Q: What does SevenNet-0 (machine-learned potential) give for PtCu₅ in C2/m?
A: The bulk modulus is 152 GPa.

Q: What does PBE give for LiCuO in I4/mmm?
A: The density is 4.104 g/cm³, the mean distance to the nearest neighbour is 1.895 Å, the lattice constant a is 8.502 Å, the lattice constant c is 3.873 Å and the mean distance from the Cu site to its 2 nearest neighbours is 1.858 Å.
As measured, it has a = 8.514, c = 3.809 Å (diffraction).

Q: What does PET-OMat-S (machine-learned potential) give for Ti₂NbNiSi₈ in Pmm2?
A: The formation energy is -0.35 eV per atom.

Task: estimate the RPBE result for KHgCl3 in Pm-3m (at 2 GPa).
Answer: density of states within about 0.2 eV of the Fermi level 0.024 states/eV per atom

Q: What does r2SCAN+rVV10 give for FeNi₂Pt in Pmmm?
A: The volume is 12.2 Å³ per atom.

Task: estimate the PBE result for rock-salt ScAs (+1% equibiaxial strain in (001)).
Answer: volume 21.0 Å³ per atom
In experiments on unstrained ScAs (Fm-3m), the volume is 20.39 Å³/atom (diffraction).

Task: estimate the MACE-MPA-0 (machine-learned potential) result for SrCaVO₄ in I4mm.
Answer: bulk modulus 126 GPa

Q: What does LDA give for GeSc₂Sb₂Te₇ in P3m1?
A: The volume is 28.9 Å³ per atom.

Task: estimate the HSE06 result for ordered MgS₀.₇₅Te₀.₂₅ in Cm (under 4 GPa pressure).
Answer: calculated band gap 3.00 eV

Task: estimate the HSEsol result for Ga₂Al₂As₃Bi in Pm (+3% equibiaxial strain in (001)) (remark: doubtful: the step to a band edge, which was taken from another method's bands, may not hold here).
Answer: calculated band gap 0.00 eV

Task: estimate the r2SCAN result for W5MoN6 in Imm2 (+4.5% biaxial strain in the (001) plane).
Answer: lattice constant a 2.983 Å, lattice constant b 18.20 Å, lattice constant c 4.891 Å, density 13.75 g/cm³, mean distance to the nearest neighbour 2.157 Å and shortest distance from Mo to its first shell of neighbours 2.329 Å

Q: What does PBE give for Pb2SnTiO6 in Pmm2 (-1.6% biaxial strain in the (001) plane)?
A: The volume is 14.8 Å³ per atom.

Task: estimate the EAM (force field) result for NiCu₇ in Fm3̄m (+2% equibiaxial strain in (001)).
Answer: energy relative to the unstrained cell 3.205 meV/atom and mean in-plane stress, positive in tension 2.016 GPa

Task: estimate the LDA result for ordered Hf₀.₂₅Ti₀.₇₅O₂ in C222 (uniaxially strained by +2.4% along [010]).
Answer: volume 11.8 Å³ per atom

Task: estimate the PET-OMat-S (machine-learned potential) result for TaW in Cmmm (on the lattice of HfW).
Answer: bulk modulus 185 GPa

Q: What does PBEsol give for ordered Ta₀.₅Nb₀.₅ in Cmmm (shear strain of +2.25% between the [010] and [001] directions) (remark: without LO-TO splitting)?
A: The highest zone-center phonon frequency is 169 cm⁻¹.